First-principles data

Q: What does HSE06 give for pyrochlore Nd2Zr2O7 (remark: 4f levels left out)?
A: The computed min. direct gap is 5.17 eV and the computed fundamental gap including spin–orbit effects is 5.12 eV.

Q: What does HSE06 give for LiLaCl4 (I4_1/a)?
A: The computed min. direct gap is 6.32 eV.

Task: estimate the HSE06 result for Ba2SiTe4 (P21/m).
Answer: computed min. direct gap 1.83 eV

When AgCd2GaS4 (Pmn21) is measured, the band gap is 2.28 eV (single crystal, 297 K, optical absorption edge).
Task: estimate the HSE06 result for wurtz-stannite AgCd2GaS4.
Answer: computed min. direct gap 2.25 eV

Task: estimate the HSE06 result for K2Er2B2TeO10 (P2_1/c) (remark: 4f levels left out).
Answer: computed min. direct gap 5.10 eV

Task: estimate the HSE06 result for La2MgO4 (Cmce).
Answer: computed min. direct gap 4.85 eV, D_calc 6.34 g/cm^3 and formation energy with respect to competing phases 58 meV per atom

Q: What does HSE06 give for Ca3SbP (Pm-3m)?
A: The computed min. direct gap is 1.22 eV.

Q: What does HSE06 give for Ba4In2Te2Se5 (Imm2)?
A: The computed min. direct gap is 2.26 eV.

In the lab, BaTiO3 (tetragonal, P4mm) shows a smallest direct gap of 3.05 eV (single crystal, 298 K, from k^2 extrapolation, optical absorption edge).
Q: What does HSE06 give for rhombohedral BaTiO3?
A: The computed min. direct gap is 4.33 eV.

Q: What does r2SCAN give for LaNb7O12 (P21/c)?
A: The computed min. direct gap is 0.61 eV.

Task: estimate the HSE06 result for MgCdSi2P4 (I-4).
Answer: computed min. direct gap 2.12 eV, D_calc 3.13 g/cm^3 and formation energy with respect to competing phases -2 meV per atom

Task: estimate the r2SCAN+U+rVV10 result for V3MoO6 (R3).
Answer: computed min. direct gap 0.80 eV and computed fundamental gap including spin–orbit effects 0.77 eV